{"compound": "Mn2CuCoGe2", "space_group": "P-6m2", "system": "-0.8% uniaxial strain along [1-100]", "method": "PBE", "magnetic moment [Bohr magnetons per atom]": 1.00}
{"compound": "Rb2MgCoF6", "space_group": "P4/mmm", "method": "r2SCAN", "magnetic moment [Bohr magnetons per atom]": 0.00}
{"compound": "TiVO4", "system": "sheet, +0.8% biaxial strain in its plane", "method": "PBEsol", "vacuum work function [eV]": 6.20}
{"compound": "HfZrSe2Te2", "space_group": "Pm", "system": "-2% uniaxial strain along [010]", "method": "PBE+D3(BJ)", "lattice constant a [Å]": 6.387, "b [Å]": 3.723, "c [Å]": 6.600, "theoretical density [g/cm³]": 7.225, "average distance from each atom to its closest neighbor [Å]": 2.730, "d_min(Zr–first shell) [Å]": 2.670}
{"compound": "rocksalt LiBr", "space_group": "Fm-3m", "method": "RPBE", "calculated bandgap energy [eV]": 4.88, "experimental value": "band gap = 7.6 eV"}
{"compound": "Li2InSn", "space_group": "Fm-3m", "system": "at 6 GPa", "method": "r2SCAN", "mean atomic volume [Å^3/atom]": 17.3}
{"compound": "CuBiF4", "space_group": "Cmmm", "method": "r2SCAN", "lowest q = 0 optical phonon frequency ν_opt (minus sign if imaginary) [1/cm]": -110.8}
{"compound": "β-Y2Si2O7", "space_group": "C2/m", "system": "-0.8% biaxial strain in the (100) plane", "method": "PBE", "mean atomic volume [Å^3/atom]": 13.2, "experimental value": "unstrained Y2Si2O7 (C2/m): volume = 12.92 Å³/atom (280 K, diffraction)"}
{"compound": "TaSnS4", "system": "2D sheet, +1% biaxial strain in its plane", "method": "PBE", "density of states within about 0.2 eV of the Fermi energy [states/eV per atom]": 0.418, "strain energy [meV/atom]": 1.589, "average in-plane stress (tensile positive) [N/m]": 0.702}
{"compound": "ordered In0.5Al1.5O3", "space_group": "R3", "method": "PBEsol", "electron effective mass m* [m_0]": 0.34}
{"compound": "InGaSeTe", "space_group": "R3m", "system": "+0.5% biaxial strain in the (0001) plane", "method": "PBE+D3(BJ)", "lattice constant a [Å]": 4.069, "c [Å]": 24.73, "theoretical density [g/cm³]": 5.495, "average distance from each atom to its closest neighbor [Å]": 2.644, "d_min(Te–first shell) [Å]": 2.804, "d_max from Te to its first coordination shell [Å]": 2.804}
{"compound": "AgBO2", "space_group": "I-42d", "method": "MACE-MPA-0 (machine-learned potential)", "remark": "without LO-TO splitting", "maximum zone-center phonon frequency (no LO-TO splitting) [1/cm]": 938}
{"compound": "AuBSe2", "space_group": "P3m1", "system": "-3% biaxial strain in the (0001) plane", "method": "PBE+D3(BJ)", "lattice constant a [Å]": 2.969, "c [Å]": 9.452, "theoretical density [g/cm³]": 8.414, "average distance from each atom to its closest neighbor [Å]": 2.228, "d_min(B–first shell) [Å]": 1.977, "d_max from B to its first coordination shell [Å]": 1.991}
{"compound": "Fe2CoNi", "space_group": "Fm-3m", "system": "at 3 GPa", "method": "revPBE", "magnetic moment [Bohr magnetons per atom]": 1.97}
{"compound": "6H-SiC", "space_group": "P6_3mc", "system": "started as P63mc (form 2)", "method": "PBE", "remark": "doubtful: it includes the strain energy of another functional's geometry", "E_form [eV per atom]": -0.25, "experimental value": "formation enthalpy = -65.2 kJ/mol (6H, 298 K)"}
{"compound": "theta-CuGa2", "space_group": "P4/mmm", "system": "+1.5% biaxial strain in the (001) plane", "method": "PBEsol", "remark": "doubtful", "strain energy [meV/atom]": 3.471}
{"compound": "ordered BaZr0.5Ti0.5O3", "space_group": "Fm-3m", "system": "-1.5% uniaxial strain along [111]", "method": "r2SCAN", "mean atomic volume [Å^3/atom]": 13.7}
{"compound": "Cs2HgGeBr6", "space_group": "P4/mmm", "method": "PBE", "mean atomic volume [Å^3/atom]": 36.3}
{"compound": "Ruddlesden–Popper Sr4Ti3O10", "system": "-0.8% uniaxial strain along [100]", "method": "PBEsol", "hole conductivity effective mass (directional harmonic mean) [m_0]": 1.443, "strain energy [meV/atom]": 0.751, "longitudinal stress in uniaxial tension (+) or compression (−) [GPa]": -2.206}
{"compound": "Al3P2As", "space_group": "P3m1", "method": "GFN1-xTB (tight binding)", "lowest q = 0 optical phonon frequency ν_opt (minus sign if imaginary) [1/cm]": 60.24}
{"compound": "ordered Sn0.5Ge0.5O2", "space_group": "Cmmm", "system": "+1.5% uniaxial strain along [001]", "method": "rigid-ion Morse (force field)", "strain energy [meV/atom]": 2.674, "longitudinal stress in uniaxial tension (+) or compression (−) [GPa]": 5.331}
{"compound": "wurtzite AlN", "space_group": "P63mc", "method": "PBEsol+D3(BJ)", "calculated minimum vertical band gap [eV]": 3.984, "experimental value": "band gap = 6.2 eV (wurtzite, 300 K, direct)"}
{"compound": "Rb2PtI6", "space_group": "Fm-3m", "method": "PET-MAD-S 1.6+D3(BJ) (machine-learned potential)", "remark": "without LO-TO splitting", "maximum zone-center phonon frequency (no LO-TO splitting) [1/cm]": 186}
{"compound": "ordered InAs0.6Sb0.4", "space_group": "C2", "method": "PBE", "theoretical density [g/cm³]": 5.369, "average distance from each atom to its closest neighbor [Å]": 2.721, "lattice constant a [Å]": 14.21, "b [Å]": 6.372, "c [Å]": 10.05, "angle β between the conventional lattice vectors a and c [°]": 134.9}